Calculated properties

Calculations on zinc-blende aluminum phosphide (space group F-43m) (ε_[110] = +1%, uniaxial) with GFN1-xTB (tight binding) yield a V/N of 22 Å³/atom.

Calculations on Ga5AlP4Sb2 (space group Pmm2) with PBEsol+D3(BJ) yield a calculated electronic band gap of 0.3 eV.

Calculations on In2PAs (space group I-42d) with PET-OMAD-S (machine-learned potential) yield a G_H of 28.64 GPa, a modulus of elasticity (Hill average) of 74.03 GPa, an elastic modulus C11 of 83.73 GPa, an elastic modulus C12 of 47.20 GPa, an elastic modulus C13 of 47.34 GPa and an elastic modulus C33 of 83.55 GPa.

With HISS, we obtain for MgZn2Sc2O6 (space group R3m) (same cell size and shape as MgZn2In2O6) a calculated E_g (direct) of 4.878 eV.

With PBEsol, we obtain for fluorite ceria (under biaxial strain of -3% in the (110) plane) (remark: without LO-TO splitting) a maximum zone-center phonon frequency (no LO-TO splitting) of 487 cm⁻¹. Measurements on unstrained CeO2 (cubic fluorite, Fm-3m) find a highest zone-centre phonon of 464 cm⁻¹ (ceramic, 300 K, Raman scattering).

Calculations on La2PtZnSi2 (space group P-6m2) with PBEsol (remark: doubtful: two programs disagree under PBEsol) yield a ρ_0λ along c of 31.27 10⁻¹⁶ Ω m².

Calculations on BaLaZn2Ga2 (space group P-3m1) with HSE06 yield an elastic modulus C33 of 64.75 GPa, an elastic modulus C44 of 19.16 GPa, a Poisson's ratio (Hill) of 0.226, a longitudinal sound velocity v_l (polycrystalline) of 3.816 km/s, a polycrystalline shear wave velocity of 2.271 km/s and a Debye characteristic temperature from elastic data of 252.2 K.

With PBEsol, we obtain for CuAl3 (space group C2/c) an electron-phonon coupling parameter of 0.405 and a conduction-electron mean free path at 300 K of 13.51 nm.